Within DFT-HSE06, CsCd4Bi3 [#123] is found to have a calculated band gap of 0.00 eV.
Within DFT-HSE06, RbHSe·H2O [#36] is found to have a calculated band gap of 4.14 eV.
LiZn2AlTe4 [#121] was studied in DFT-HSE06, where its calculated band gap equals 2.62 eV.
Th2IrTe [#194] was studied in DFT-PBE, where its calculated band gap equals 0.00 eV.
Sc2Cl3 [P6322] was studied in DFT-r2SCAN, where its calculated band gap equals 0.00 eV.
Within DFT-HSE06, InGeSe3 [P-31m] is found to have a calculated band gap of 1.22 eV.
Within DFT-HSE06, TlNO2 (thallium nitrite) [#152] is found to have a calculated band gap of 3.23 eV.
Within r²SCAN+U, KMn5O10 [P-1] is found to have a calculated band gap of 1.29 eV.
Li4SrAs2 [#166] was studied in DFT-r2SCAN, where its calculated band gap equals 1.29 eV.
Within r²SCAN+rVV10, CrVO4-type iron phosphate is found to have a calculated band gap of 1.54 eV.
Experiment gives ZnGa2GeN4 (alloy, P63mc) a band gap of 3.02 eV. Within r²SCANh, ZnGa2GeN4 [#121] is found to have a calculated band gap of 2.89 eV.
ZrSe2S [P21/m] was studied in DFT-r2SCAN, where its calculated band gap equals 0.95 eV.
Within PBE0, SrSm2Zr4F24 [#123] (remark: 4f levels left out) is found to have a calculated band gap of 6.70 eV.
Within DFT-HSE06, RuP4H4 [#15] is found to have a calculated band gap of 2.16 eV.
Within r²SCAN+U, Ga2Cr3O8 [#12] is found to have a calculated band gap of 0.66 eV.
Within DFT-r2SCAN, NaLiGeO3 [#5] is found to have a calculated band gap of 3.97 eV.